Formula  Space group  Functional  Result  measured
thiospinel Cr<sub>2</sub>ZnS<sub>4</sub>  -  r2SCAN meta-GGA  rate of change of the band gap with pressure -38.7 meV/GPa; calculated bandgap volume deformation potential α<sub>V</sub> 3.73 eV; calculated hydrostatic deformation potential of the lowest direct gap (dE/d ln V) 3.51 eV; normalized volume derivative of the magnetic moment, (V/M)(dM/dV) 0.37; bulk modulus 96.3 GPa  bulk modulus = 96 GPa (300 K, synchrotron powder XRD in a diamond anvil cell with helium)
triclinic EuNpO<sub>4</sub>(OH)·H<sub>2</sub>O  P-1  r2SCAN meta-GGA  formation energy per atom -2.3 eV atom⁻¹  -
triclinic ordered Hf<sub>0.875</sub>Zr<sub>0.125</sub>O<sub>2</sub>  P-1  r2SCAN meta-GGA  number of electrons in occupied 5d states per Hf atom 1.7; occupied Hf 5d band center relative to the valence band maximum -3.41 eV; number of electrons in occupied 4d states per Zr atom 1.7; occupied Zr 4d band center relative to the valence band maximum -3.36 eV; number of electrons in occupied 2p states per O atom 4.9; occupied O 2p band center relative to the valence band maximum -2.40 eV  -
Na3La2(BO3)3  Amm2  HSE06 hybrid DFT  calculated bandgap energy 5.5 eV  -
triclinic C<sub>15</sub>H<sub>10</sub>BBrF<sub>2</sub>N<sub>2</sub>  P-1  r2SCAN+rVV10  mean atoms-in-molecules (AIM) basin volume for C 10.5 Å^3; mean atoms-in-molecules (AIM) basin volume for H 6.1 Å^3; mean atoms-in-molecules (AIM) basin volume for B 1.2 Å^3; mean atoms-in-molecules (AIM) basin volume for N 12.3 Å^3; mean atoms-in-molecules (AIM) basin volume for Br 38.8 Å^3; mean atoms-in-molecules (AIM) basin volume for F 16.4 Å^3  -
AgReO4  I41/a  r2SCAN meta-GGA  EFG V<sub>zz</sub> (Ag) -2.45 ×10²¹ V/m²; quadrupole asymmetry parameter for silver 0.00; EFG V<sub>zz</sub> (Re) 5.45 ×10²¹ V/m²; quadrupole asymmetry parameter for rhenium 0.00; magnitude of the Re quadrupole coupling constant 256 MHz; frequency of the uppermost Re NQR line 76.7 MHz  -
rhombohedral Sc<sub>2</sub>PTe  R-3m  r2SCAN meta-GGA  shortest Sc–P bond length 2.64 Å; shortest Sc–Te bond length 2.98 Å  -
rhombohedral CrYSr<sub>3</sub>O<sub>6</sub>  R-3c  r2SCAN+U  B/G 1.67; longitudinal sound velocity 6.25 km/s; transverse wave speed c<sub>T</sub> 3.60 km/s; average elastic wave velocity v<sub>m</sub> 4.00 km/s; T<sub>Debye</sub> 493 K; lower limit of lattice thermal conductivity 1.3 W/(m·K)  -
tetragonal Co<sub>4</sub>Fe  I4/m  r2SCAN meta-GGA  Fermi-level DOS projected onto Fe 3d orbitals (per eV per Fe atom) 0.38; Fermi-level DOS projected onto Co 3d orbitals (per eV per Co atom) 0.69  -
orthorhombic Sn<sub>4</sub>NiY<sub>2</sub>  Amm2  r2SCAN meta-GGA  Fermi-level DOS projected onto Y 4d orbitals (per eV per Y atom) 0.50; Fermi-level DOS projected onto Ni 3d orbitals (per eV per Ni atom) 0.41; Fermi-level DOS projected onto Sn 5s orbitals (per eV per Sn atom) 0.041; Fermi-level DOS projected onto Sn 5p orbitals (per eV per Sn atom) 0.23  -
hexagonal Rh<sub>3</sub>Sc<sub>3</sub>Ge<sub>2</sub>As  P-62m  r2SCAN meta-GGA  reflection dip wavelength λ<sub>dip</sub> 550 nm; dip reflectivity R<sub>dip</sub> 41 %  -
orthorhombic InPbRb<sub>2</sub>Cl<sub>5</sub>  Cmc2<sub>1</sub>  r2SCAN+rVV10  cell volume per atom 32 Å^3/atom  -
triclinic C<sub>2</sub>H<sub>12</sub>F<sub>6</sub>N<sub>6</sub>Zr  P-1  r2SCAN+rVV10 shifted to the HSE06 gap  E<sub>onset</sub> (direct absorption, α = 1/μm) 6.61 eV; calculated absorption onset relative to the band gap 0.04 eV; E<sub>onset</sub> (direct absorption, α = 10/μm) 7.39 eV; direct contribution to the absorption coefficient at 589 nm 0.00 per μm; ideal solar conversion efficiency of a 0.5 micron thick PV cell without phonon-assisted absorption 0.0 %  -
Sc2NH2  P-3m1  r2SCAN meta-GGA  mean atoms-in-molecules (AIM) basin volume for Sc 9.6 Å^3; mean atoms-in-molecules (AIM) basin volume for N 14.5 Å^3; mean atoms-in-molecules (AIM) basin volume for H 7.7 Å^3  -
Sr3Te2O9  P63/mmc  r2SCAN meta-GGA  mean Bader charge on strontium atoms 1.68 e; mean Bader charge on tellurium atoms 3.33 e; mean Bader charge on oxygen atoms -1.30 e  -
rhombohedral InPd<sub>8</sub>Ba<sub>3</sub>  R3m  r2SCAN meta-GGA  formation energy per atom -0.6 eV atom⁻¹  -